DFT results

| formula | space group | functional | remark | result | lab value |
|---|---|---|---|---|---|
| MoMnAs | F-43m | r2SCAN | - | cell volume per atom 14.7 A^3/atom | - |
| C4H6O2 | Fdd2, #43 | HSE06+D3 | - | conduction-band effective mass 1.52 mₑ | - |
| Bi2 Fe1 Ta6 | P-62m, #189 | r2SCAN | - | density of electronic states g(E) within roughly 0.2 eV on either side of the Fermi level 0.610 states/eV per atom | - |
| C18H8O4 | P21/c, #14 | TASK | - | reciprocal of the direction-averaged inverse hole effective mass 8.063 mₑ | - |
| Cu2 Mo1 Ti3 | P-3m1, #164 | r2SCAN | - | cell volume per atom 14.8 A^3/atom | - |
| Co1 Ga5 Y1 | P4/mmm, #123 | r2SCAN | - | ρ 6.957 g/cc; mean nearest-neighbour distance 2.594 Å; a-axis length 4.186 Å; lattice constant c 6.761 Å; mean distance between the yttrium site and the 14 closest atoms 3.027 Å | a = 4.213, c = 6.793 Å (HoCoGa5-type tetragonal, single crystal, 296 K, single-crystal X-ray diffraction) |
| Al5 Co1 Ir1 Ta1 | P1, #1 | OFR2 | doubtful: it includes the strain energy of another functional's geometry | ΔHf -0.38 eV per atom | - |
| Co1 Si1 Ta1 | F-43m, #216 | r2SCAN | - | ΔHf -0.62 eV per atom | - |